Formula & Symmetry & System & measured & Functional & Computed electronic band gap [eV] \\
\hline
RuIr(11$\bar{2}$0) surface & P$\bar{6}$m2 & 5.4 Å film & - & DFT-LDA & 0.00 \\
Zr$_{4}$H$_{7}$O & P$\bar{4}$3m & - & - & DFT (PBE) & 0.00 \\
Ba$_{2}$CaHf$_{3}$O$_{9}$ & Amm2 & - & - & HSE06@PBE & 5.44 \\
LiGaSSe(100) surface & Pmn2$_{1}$ & 9.7 Å film & - & r2SCAN meta-GGA & 2.41 \\
HgTe (mercury(II) telluride) & - & (110)-oriented slab, about 12 Å thick & - & HSE06@PBE & 0.98 \\
Na$_{2}$LaLuO$_{4}$ & I$\bar{4}$m2 & - & - & HSE06 hybrid DFT & 5.03 \\
wurtzite indium monoarsenide & P6$_{3}$mc & - & InAs (wurtzite, P63mc): band gap 0.44 eV (nanostructure, 300 K, polarized photocurrent spectroscopy) & HSE06 hybrid DFT & 0.48 \\
CrSBr (chromium thiobromide) & Pmmn & ultrathin sheet, 2 layers & CrSBr (Pmmn): optical gap 1.33 eV (film, 2 layers, 4 K, micro-photoluminescence) & DFT (PBE) & 0.43 \\